First-principles data

HSE06 gives a (10-10)-oriented film of PbS2Sn (~8 Å slab cut parallel to the {211} planes of the cubic parent structure) a computed band gap of 0.78 eV.
HSE06 gives the (001) facet of BiCuO3 (P2_1/c) (d_slab = 16.7 Å) a computed band gap of 1.85 eV.
PBEsol gives HfNiSi3W (Pm) a computed band gap of 0.00 eV.
TM predicts that a two-dimensional structure of Br6HfLi2 (P-31m) (1L) has a computed band gap of 3.49 eV.
LDA gives CdCs2GeO2S2 (C2) a computed band gap of 1.71 eV.
SCAN+rVV10 predicts that the (001) facet of Hf4N4Ta (I4/m) (d_slab = 9.1 Å) has a computed band gap of 0.00 eV.
HSE06 gives Al2O6PbSr (Fm-3m) a computed band gap of 0.00 eV.
When Ba2V2O7 (P-1) is measured, the band gap is 3.09 eV (powder, UV-visible absorption edge). GW (G0W0 from r2SCAN) predicts that barium divanadate (C2/m) has a computed band gap of 6.04 eV.
rev-vdW-DF2 predicts that a sheet of SbSe2 (P-3m1) (5 layers) has a computed band gap of 0.00 eV.
BEEF-vdW gives AuNi2Pt2Sc (Imm2) a computed band gap of 0.00 eV.
SG4 predicts that the (010) facet of HgSe2Zn (Cm) (d_slab = 8.3 Å) has a computed band gap of 1.08 eV.
Measurements on Cd0.5Zn0.5S0.5Se0.5 (wurtzite, P63mc) find a band gap of 2.43 eV (film, 300 K, optical transmission). HISS gives CdZnSSe (Pmn21) a computed band gap of 2.66 eV.
HSE06 predicts that the (100) facet of BiCaPd (Pnma) (d_slab = 14.8 Å) has a computed band gap of 0.00 eV.
HSE06 predicts that the (001) facet of antiferroelectric potassium cyanide (d_slab = 10.5 Å) has a computed band gap of 6.42 eV.
HSE06 gives the (010) facet of tribarium tungstate (C2/m) (d_slab = 9.1 Å) a computed band gap of 3.27 eV.
HSE06 predicts that the (10-10) facet of Al3IrNi2Y3 (P-62m) (d_slab = 18.1 Å) has a computed band gap of 0.00 eV.